DFT results

At the LC-ωPBE level, cesium mercury tin sulfide (Cs₂HgSn₃S₈) (space group P2₁2₁2₁, orthorhombic) (r2SCAN+rVV10 optimized structure) shows a calculated minimum direct band gap of 7.49 eV. As measured, it has a band gap of 2.72 eV (orthorhombic).
According to AM05, filled skutterudite CeFe₄P₁₂ (space group Im-3, cubic) has a calculated minimum direct band gap of 0.54 eV. Experiment gives it an optical gap of 0.23 eV (filled skutterudite, optical).
At the PBE0 level, perovskite rubidium manganese fluoride (space group Pm-3m, cubic) shows a calculated minimum direct band gap of 6.32 eV.
At the HISS level, alpha-dibismuth trimolybdenum dodecaoxide (r²SCAN-relaxed geometry) shows a calculated minimum direct band gap of 4.21 eV. When Bi2Mo3O12 (P21/c) is measured, the band gap is 2.88 eV.
At the HSEsol level, double perovskite cesium sodium iron chloride (space group Fm-3m, cubic) shows a calculated minimum direct band gap of 3.10 eV. In the lab, Cs2NaFeCl6 (Fm-3m) shows a band gap of 2.48 eV (cubic ordered double perovskite, single crystal, 90 K, optical absorption).
At the r²SCAN+D4 level, barium zinc fluoride (space group Cmc2₁, orthorhombic) shows a calculated minimum direct band gap of 5.45 eV.
At the mBJ level, Na₃WO₄Cl (space group P4/nmm, tetragonal) (r²SCAN-relaxed geometry) shows a calculated minimum direct band gap of 6.28 eV.
According to LC-ωPBE, BaPd(IO₃)₄ (space group P1, triclinic) (r²SCAN-relaxed geometry) has a calculated minimum direct band gap of 9.63 eV. When it is measured, the band gap is 1.97 eV (UV-vis diffuse reflectance).
At the MS2 level, anatase (titanium dioxide) shows a calculated minimum direct band gap of 2.81 eV. Measurements on it find a smallest direct gap of 3.5 eV (anatase).
At the B3LYP level, Cs₂CdGe₃S₈ (space group P2₁2₁2₁, orthorhombic) (r2SCAN+rVV10 optimized structure) shows a calculated minimum direct band gap of 3.70 eV. As measured, Cs2CdGe3S8 (P212121) has a band gap of 3.38 eV (orthorhombic).
At the LC-ωPBE level, hexagonal InGaO3 (space group P63/mmc) (on the r2SCAN structure) shows a calculated minimum direct band gap of 8.97 eV. Experimentally, InGaO3 (β-Ga2O3 type, C2/m) has a band gap of 3.3 eV (approximate).
At the hybrid DFT (HSE06) level, zinc-blende boron phosphide (space group F-43m, cubic) shows a calculated minimum direct band gap of 4.36 eV. In experiments on BP (F-43m), the smallest direct gap is 4.25 eV (film, photo- and electroreflectance).
At the BEEF-vdW level, Sr2CaWO6 (space group P21/c) shows a calculated minimum direct band gap of 3.23 eV. In experiments on Sr2CaWO6 (P21/c), the band gap is 3.51 eV (double perovskite, powder, optical gap quoted from earlier work).
At the QSGW level, defect chalcopyrite cadmium thiogallate (r²SCAN-relaxed geometry) shows a calculated minimum direct band gap of 4.23 eV. In experiments on it, the smallest direct gap is 3.25 eV (thiogallate, 300 K, forbidden transition, optical).
At the r²SCANh level, scheelite-type lead molybdate (r²SCAN-relaxed geometry) shows a calculated minimum direct band gap of 3.80 eV.
According to r²SCAN0, rhombohedral chromium tribromide has a calculated minimum direct band gap of 4.22 eV. Measurements on it find an optical gap of 1.48 eV (1.6 K, photoluminescence).
According to evGW0, thallium lead iodide (space group Cmcm, orthorhombic) (r2SCAN+rVV10 optimized structure) has a calculated minimum direct band gap of 3.49 eV. In the lab, TlPbI3 (Cmcm) shows a band gap of 2.3 eV.
At the DFT (PBEsol) level, 3R-copper aluminum oxide shows a calculated minimum direct band gap of 2.52 eV.
At the r²SCANh level, K4Nb2S11 (space group Pca21) (on the r2SCAN+rVV10 structure) shows a calculated minimum direct band gap of 2.24 eV.
According to hybrid DFT (HSE06), rock-salt silver bromide (space group Fm-3m, cubic) (r²SCAN-relaxed geometry) has a calculated minimum direct band gap of 3.77 eV. Experimentally, AgBr (phase not stated) has a smallest direct gap of 4.44 eV (4.2 K, exciton peak plus binding energy, optical absorption).
According to vdW-DF3-opt2, cesium yttrium zinc selenide (CsYZnSe₃) (space group Cmcm, orthorhombic) has a calculated minimum direct band gap of 2.04 eV. Experimentally, it has a band gap of 2.41 eV ((010) face, optical).
According to HSEsol, Sn2P2S6 (space group Pc) has a calculated minimum direct band gap of 2.63 eV.
According to r²SCAN0, zinc oxide has a calculated minimum direct band gap of 3.57 eV. Experiment gives ZnO (P63mc) a band gap of 3.2 eV (bulk).
At the DD-RSH-CAM with spin-orbit coupling level, Sr₄V₂O₄(Se₂O₅)(SeO₃)₄ (space group Fdd2, orthorhombic) (r²SCAN-relaxed geometry) shows a calculated minimum direct band gap of 5.95 eV. When it is measured, the band gap is 2.66 eV (powder, UV-vis diffuse reflectance).
According to rev-vdW-DF2, strontium peroxide (space group I4/mmm, tetragonal) has a calculated minimum direct band gap of 3.02 eV.
According to MS2, indium(III) bromide (space group C2/m, monoclinic) has a calculated minimum direct band gap of 3.20 eV.
According to LC-ωPBE, CsSnI3 (space group Pnma) (on the r2SCAN+rVV10 structure) (remark: it relaxed far from the starting structure) has a calculated minimum direct band gap of 4.70 eV.
According to HSE06 with spin-orbit coupling, strontium thiogallate (space group Fddd, orthorhombic) (r²SCAN-relaxed geometry) has a calculated minimum direct band gap of 3.99 eV.
According to G0W0@r²SCAN, phosphorus pentaselenide (space group P2₁/c, monoclinic) (r2SCAN+rVV10 optimized structure) has a calculated minimum direct band gap of 2.32 eV.
At the optB86b-vdW level, monoclinic copper germanium sulfide shows a calculated minimum direct band gap of 0.15 eV. Experimentally, Cu2GeS3 (Cc) has a band gap of 1.59 eV (exciton photoluminescence).
According to HSE06+D3, beta-sodium ferrite has a calculated minimum direct band gap of 4.70 eV.
According to r²SCANh, barium cobalt fluoride (BaCoF₄) (space group Cmc2₁, orthorhombic) has a calculated minimum direct band gap of 3.86 eV.